Simulation summary

Task: estimate the HSE result for Dy2Zr2O7 pyrochlore (remark: 4f levels left out).
Answer: calculated minimum vertical gap between the valence and conduction bands 4.46 eV and bandgap calculated with spin–orbit coupling (SOC) 4.41 eV

Task: estimate the r2SCAN+rVV10 result for SrSnGeO5 (space group P-1).
Answer: G 49 GPa and E-modulus 127 GPa

Q: What does r²SCAN give for rock-salt yttrium monoselenide (space group Fm-3m)?
A: The 300 K resistivity of 8-nm-wide square nanowires from r2SCAN, corrected for spin-orbit interaction where applicable is 46.0 uOhm cm, the Drude relaxation time at 300 K (r2SCAN, with any spin-orbit correction) is 3.2 fs, the r2SCAN Ziman electron-phonon resistivity at 77 K, SOC-corrected where applicable is 7.88 uOhm cm, the Drude plasma frequency from r2SCAN, SOC-corrected where applicable is 6.47 eV, the r2SCAN phonon-limited temperature coefficient of resistivity α at 300 K with any correction for spin-orbit coupling is 0.343 % per K and the r2SCAN electrical resistivity anisotropy ratio (max/min, including any SOC correction) is 1.00.

Q: What does r2SCAN with the coupling to phonons give for ZnSc2O2 (space group I4/mmm)?
A: The r2SCAN electronic specific heat coefficient γ, including any spin-orbit correction is 2.56 mJ/(mol K²).

Task: estimate the HSE result for CsMgNbO4 (space group F-43m).
Answer: calculated band gap 5.5 eV

Task: estimate the r²SCAN result for AgAlGeSe4 (space group I-4).
Answer: G 19 GPa and E-modulus 47 GPa

Q: What does GGA-PBEsol give for NpPd7 (space group Fm-3m)?
A: The G is 59 GPa and the E-modulus is 161 GPa.

Task: estimate the r²SCAN result for CaCoSi2 (space group Cmcm).
Answer: ΔH_f -0.5 eV atom⁻¹

Q: What does r²SCAN give for CaHg2Bi (space group I4/mmm)?
A: The ω_p,mid/ω_p,max (principal values) is 0.82, the solar-weighted absorptance of a planar surface is 35 %, the light transmittance τ_v of a layer of thickness 10 nm under daylight illumination is 19 %, the plasmonic quality factor −ε_1/ε_2 at 633 nm is 0.48, the reflectance (633 nm) is 66 % and the difference in %R between polarizations (λ = 633 nm) is 21 points.

Experiment gives Ba3Zr2S7 (P42/mnm) a band gap of 1.28 eV (single crystal, 295 K, photoluminescence peak).
Task: estimate the HSE result for Ba3Zr2S7 (space group I4/mmm).
Answer: calculated minimum vertical gap between the valence and conduction bands 1.61 eV and bandgap calculated with spin–orbit coupling (SOC) 1.27 eV

Task: estimate the r²SCAN result for zirconium tin carbide MAX phase.
Answer: incompressibility 137 GPa

Q: What does r2SCAN+rVV10 give for Cs5Ga3Se7 (space group C2/m)?
A: The incompressibility is 18 GPa.

Q: What does r2SCAN+rVV10 give for chalcopyrite CuBSe2 (space group I-42d)?
A: The incompressibility is 101 GPa.

Task: estimate the r2SCAN+rVV10 result for AgCd2AlSe4 (001) (space group I-42m).
Answer: E_surf 0.6 J/m^2

Task: estimate the HSE06+D3 result for In2Se5 (space group C2/m).
Answer: volume 26 Å³/atom

Task: estimate the r²SCAN result for CuScAs2O7 (space group C2).
Answer: ΔH_f -1.8 eV atom⁻¹